DFT results

When Pd1 Si1 W1 in Pnma, no. 62 is calculated with GGA-PBE, the density of electronic states g(E) within roughly 0.4 eV on either side of the Fermi level is 0.522 states/eV per atom.
We ran GGA-PBEsol on Li2MgPb in P63/mmc and found that its crystal density is 4.617 g cm⁻³, its average nearest-neighbor distance is 2.833 angstrom, its unit-cell parameter a is 4.861 angstrom, its c lattice constant is 8.625 angstrom and its average nearest-neighbor distance at the 11-coordinate Li site is 3.104 angstrom.
When In1 P1 is calculated with GGA-PBE, the atomic volume is 26.5 Å³ per atom. In the lab, it shows a volume of 25.27 Å³/atom (diffraction).
When Au2 N1 Na1 in P4/mmm, no. 123 is calculated with SevenNet-l3i5 (machine-learned potential), the elastic stiffness constant C44 is 4.58 GPa and the Poisson's ratio from the Hill-averaged bulk and shear moduli is 0.378.
When a nanosheet of ordered GaTe0.5Se0.5 (-0.5% biaxial strain in its plane) is calculated with GGA-PBE, the average nearest-neighbor distance is 2.537 angstrom, the thickness d from the bottommost to the topmost atom is 4.940 angstrom, the shortest Ga–neighbor distance in the first coordination shell is 2.474 angstrom and the maximum distance from Ga to its first-shell neighbors is 2.655 angstrom.
We ran GGA-PBEsol on WC-type NbN in P-6m2 and found that its density of electronic states g(E) within roughly 0.2 eV on either side of the Fermi level is 0.118 states/eV per atom, its Hill shear modulus is 228.3 GPa, its E_VRH is 559.2 GPa, its elastic stiffness constant C11 is 604.1 GPa, its elastic stiffness constant C12 is 222.6 GPa and its elastic stiffness constant C13 is 148.4 GPa. As measured, NbN (hexagonal epsilon-NbN, P63/mmc) has a shear modulus of 200.5 GPa (ceramic, 300 K, ultrasonic interferometry). As measured, NbN (ε, hexagonal, P63/mmc) has a Young's modulus of 480 GPa.
We ran HSE on a sheet of Bi2Te2S and found that its calculated E_g^dir is 1.787 eV.
We ran GGA-PBE on ZnSiN2 in R3m (-0.8% biaxial strain in the (0001) plane) (remark: without LO-TO splitting) and found that its maximum zone-center phonon frequency (no LO-TO splitting) is 995 cm^-1.
We ran LDA on Ba1 O9 Sn3 Sr2 in P4/mmm, no. 123 (remark: doubtful: it includes the strain energy of another functional's geometry) and found that its formation energy per atom is -2.56 eV atom⁻¹.
We ran MACE-MPA-0 (machine-learned potential) on Bi1 In2 La1 O6 in R32, no. 155 (remark: without LO-TO splitting) and found that its maximum zone-center phonon frequency (no LO-TO splitting) is 588 cm^-1.
We ran r²SCAN on Co3 Li4 Mn1 O8 in R-3m, no. 166 (remark: doubtful: the average over energy may be far from the value at the Fermi level itself, and can even change the other way) and found that its density of electronic states g(E) within roughly 0.4 eV on either side of the Fermi level is 0.318 states/eV per atom and its spin polarization around the Fermi energy is -39.12 %.
When As1 Ga1 In1 Sb1 in P3m1, no. 156 (+1.5% shear strain between [0001] and [1-100]) is calculated with GGA-PBEsol (remark: without LO-TO splitting), the maximum zone-center phonon frequency (no LO-TO splitting) is 238 cm^-1.
We ran LDA on HfN in P63/mmc (remark: doubtful: it includes the strain energy of another functional's geometry) and found that its relative energy (rocksalt phase = 0) is 32.46 meV/atom.
We ran GGA-PBE on Co4 Fe2 Ge1 In1 in P4/nmm, no. 129 and found that its atomic volume is 12.6 Å³ per atom.
We ran GGA-PBE on a nanosheet of Hf1 Te2 and found that its density of electronic states g(E) within roughly 0.2 eV on either side of the Fermi level is 0.236 states/eV per atom.
When Al2 Ga1 In1 O6 in R3, no. 146 (+1.5% uniaxial strain along [11-20]) is calculated with LDA, the calculated band gap is 2.90 eV.